{"formula": "InAlN2", "sg": "P3m1", "case": "at 2.5 GPa", "xc": "DFT-PBEsol", "volume [Å³/atom]": 12.7}
{"formula": "AgTlInAlF6", "sg": "F-43m", "xc": "DFT-PBEsol", "remark": "doubtful", "hole mass (harmonic mean over directions) [m_e]": 5.766}
{"formula": "Sc-Au-Ag compound Sc4AuAg3", "sg": "P4/mmm", "xc": "DFT-PBEsol", "lowest optical phonon at the zone centre (negative if imaginary) [cm⁻¹]": 53.89, "resistivity from phonons at 300 K (in the basal plane) [μΩ cm]": 28.30, "resistivity from phonons at 300 K (along c) [μΩ cm]": 32.46, "electron-phonon coupling constant λ": 0.497, "electrons' mean free path at 300 K [nm]": 3.692}
{"formula": "SnGeSSe", "sg": "Pmmn", "case": "at a pressure of 1.5 GPa", "xc": "DFT-PBEsol", "lowest optical phonon at the zone centre (negative if imaginary) [cm⁻¹]": -41.49}
{"formula": "Au-Zn-Ga compound Au2ZnGa2", "sg": "P-3m1", "xc": "DFT-PBEsol", "energy of formation [eV/atom]": -0.19}
{"formula": "In2Ga2SbAs3", "sg": "R3m", "xc": "DFT-r2SCAN", "lowest optical phonon at the zone centre (negative if imaginary) [cm⁻¹]": 36.60, "mean lattice thermal conductivity at 300 K [W/(m K)]": 15.36, "lattice thermal conductivity across the c axis at 300 K [W/(m K)]": 16.36, "mean lattice thermal conductivity at 300 K with a single isotope of each element [W/(m K)]": 15.48}
{"formula": "SiO2", "sg": "C2", "case": "biaxial ε_∥ = -2.4%, (010) plane", "xc": "SevenNet-0+D3(BJ) (machine-learned potential)", "volume [Å³/atom]": 14.4, "lab value": "unstrained SiO2 (P3221): volume 12.54 Å³/atom (diffraction)"}
{"formula": "Ti2Co", "sg": "I4/mmm", "case": "at 8 GPa", "xc": "r2SCAN+rVV10", "net moment [μB/atom]": 0.18}
{"formula": "Ca2Mg2AsTe2Cl", "sg": "Imm2", "xc": "DFT-r2SCAN", "theoretical band gap [eV]": 1.88}
{"formula": "Cd3MgS2Te2", "sg": "R3m", "xc": "PET-OMAD-S (machine-learned potential)", "bulk modulus [GPa]": 47}
{"formula": "cesium lithium palladium oxide CsLiPdO2", "sg": "C2/m", "xc": "DFT-PBEsol", "remark": "without LO-TO splitting", "top optical phonon [cm-1]": 570}
{"formula": "B2Cl3I3", "sg": "Pm", "xc": "r2SCAN+D3(BJ)", "mean electron mass [m_e]": 2.91}
{"formula": "Ta-Ru-Ni-Co compound Ta2Ru2NiCo3", "sg": "C2/m", "xc": "PET-OMat-S (machine-learned potential)", "remark": "without LO-TO splitting", "top optical phonon [cm-1]": 274}
{"formula": "CsRbThPbS4", "sg": "P2/m", "xc": "DFT-r2SCAN", "theoretical band gap [eV]": 2.26}
{"formula": "In6N4PAs", "sg": "P3m1", "xc": "DFT-PBEsol", "lowest optical phonon at the zone centre (negative if imaginary) [cm⁻¹]": 28.92}
{"formula": "NiAs-type SnCu", "sg": "P63/mmc", "case": "+3% shear, axes [0001] and [11-20]", "xc": "DFT-r2SCAN", "density of states within about 0.2 eV of the Fermi level [states/eV per atom]": 0.318, "mean Fermi velocity [10⁵ m/s]": 11.75, "energy relative to the unstrained cell [meV/atom]": 2.697, "shear stress [GPa]": 1.611}
{"formula": "CaSnF6", "sg": "P312", "xc": "DFT-r2SCAN", "lattice constant a [Å]": 5.251, "lattice constant c [Å]": 5.105, "density [g/cm³]": 3.715, "mean distance to the nearest neighbour [Å]": 2.009, "shortest distance from F to its first shell of neighbours [Å]": 1.973, "longest distance from F to its first shell of neighbours [Å]": 1.973}
{"formula": "lanthanum niobium oxide LaNbO4", "sg": "I41/amd", "xc": "MS-PBEl", "theoretical band gap [eV]": 4.55, "lab value": "LaNbO4 (monoclinic fergusonite, C2/c): band gap 4.35 eV (powder, UV-vis diffuse reflectance)"}
{"formula": "Cu-Al compound Cu5Al", "sg": "Cmmm", "xc": "DFT-PBEsol", "bulk modulus [GPa]": 157}
{"formula": "silver arsenide Ag3As11", "sg": "Cm", "case": "biaxial ε_∥ = -1%, (001) plane", "xc": "MACE-MPA-0 (machine-learned potential)", "remark": "doubtful: a label or description may not fit the structure that was computed", "mean in-plane stress, positive in tension [GPa]": -0.539}
{"formula": "tungsten ruthenium silicide WRu3Si4", "sg": "R3", "xc": "mBEEF", "theoretical band gap [eV]": 0.00}
{"formula": "calcium magnesium selenide CaMgSe2", "sg": "P4/mmm", "case": "biaxial ε_∥ = -1.5%, (100) plane", "xc": "optB88-vdW", "volume [Å³/atom]": 23.4}
{"formula": "B5P2AsBi2", "sg": "C2", "case": "at a pressure of 20 GPa", "xc": "DFT-r2SCAN", "lattice constant a [Å]": 10.57, "lattice constant b [Å]": 4.747, "lattice constant c [Å]": 7.468, "density [g/cm³]": 7.597, "mean distance to the nearest neighbour [Å]": 1.974, "shortest distance from Bi to its first shell of neighbours [Å]": 2.228}
{"formula": "Ga8PAs5Sb2", "sg": "R3m", "xc": "DFT-PBEsol", "remark": "without LO-TO splitting", "top optical phonon [cm-1]": 347}
{"formula": "BaNiPF", "sg": "P4/nmm", "case": "biaxial ε_∥ = -1.6%, (001) plane", "xc": "PET-MAD-S 1.6 (machine-learned potential)", "volume [Å³/atom]": 18.5}
{"formula": "manganese yttrium bismuth oxide Mn2YBiO6", "sg": "R3", "xc": "HISS", "net moment [μB/atom]": 0.80}
{"formula": "Ge4SSeTe2", "sg": "R3m", "case": "at 3 GPa", "xc": "PET-MAD-S 1.6 (machine-learned potential)", "lowest optical phonon at the zone centre (negative if imaginary) [cm⁻¹]": 56.41}
{"formula": "CoNiCu", "sg": "Imm2", "xc": "DFT-r2SCAN", "lattice constant a [Å]": 2.468, "lattice constant b [Å]": 3.592, "lattice constant c [Å]": 7.392, "density [g/cm³]": 9.184, "mean distance to the nearest neighbour [Å]": 2.451}
{"formula": "HfCo2Au", "sg": "P4/mmm", "xc": "MS-B86bl", "volume [Å³/atom]": 14.0}
{"formula": "palladium platinum silicide PdPtSi2", "sg": "Pmc21", "case": "in the CoPtSi2 lattice", "xc": "BEEF-vdW", "density of states within about 0.2 eV of the Fermi level [states/eV per atom]": 0.270}
{"formula": "ordered Cs1.5Rb0.5Te", "sg": "P-4m2", "case": "biaxial ε_∥ = -1.5%, (001) plane", "xc": "vdW-DF3-opt1", "energy relative to the unstrained cell [meV/atom]": 1.449, "mean in-plane stress, positive in tension [GPa]": -0.283}
{"formula": "magnesium niobium oxide Mg3Nb2O8", "sg": "R-3m", "xc": "DFT-HSE06", "volume [Å³/atom]": 11.9}